DFT results

Crystal	Space group	expt.	Functional	Remark	Result
orthorhombic KVF₄	#63	-	r2SCAN+U	-	computed Eg (direct) 1.73 eV
orthorhombic CsPb₂Br₅	#65	-	hybrid DFT (HSE06)	-	computed Eg (direct) 2.58 eV
LiCoO2	Fd-3m	LiCoO2 (layered rhombohedral, R-3m): density 5.05 g/cm³	hybrid DFT (HSE06)	-	computed Eg (direct) 4.39 eV; calculated density 5.18 g/cc
tetragonal Na₄Cu₂Se₃	#139	-	hybrid DFT (HSE06)	-	computed Eg (direct) 1.45 eV; calculated density 3.79 g/cc; energy relative to the most stable decomposition products 108 meV per atom
double perovskite Ba₂MgTeO₆	-	-	hybrid DFT (HSE06)	-	computed Eg (direct) 4.11 eV; bandgap calculated with spin–orbit coupling (SOC) 4.11 eV; calculated density 6.48 g/cc; energy relative to the most stable decomposition products -63 meV per atom
GaAl3Te6	P1	-	hybrid DFT (HSE06)	-	computed Eg (direct) 2.01 eV
ThSiO4	I41/a	ThSiO4 (thorite, zircon type, I41/amd): density 6.696 g/cm³ (from X-ray cell)	PBE0	-	computed Eg (direct) 7.67 eV; calculated density 7.50 g/cc; energy relative to the most stable decomposition products 60 meV per atom
monoclinic AgAuBr₄	#15	-	hybrid DFT (HSE06)	-	computed Eg (direct) 1.61 eV
tetragonal SrFeH₈	#107	-	DFT (r2SCAN)	-	computed Eg (direct) 2.94 eV
orthorhombic TmCuS₂	#62	-	hybrid DFT (HSE06)	4f levels left out	computed Eg (direct) 2.75 eV
monoclinic Bi₅O₇I	-	Bi5O7I (orthorhombic, Ibca): band gap 2.59 eV (powder, UV-Vis diffuse reflectance)	HSE06+D3	-	computed Eg (direct) 3.83 eV; bandgap calculated with spin–orbit coupling (SOC) 3.31 eV; calculated density 9.07 g/cc; energy relative to the most stable decomposition products 7 meV per atom
rhombohedral FeF3	R-3c	-	DFT (PBE)	-	computed Eg (direct) 1.83 eV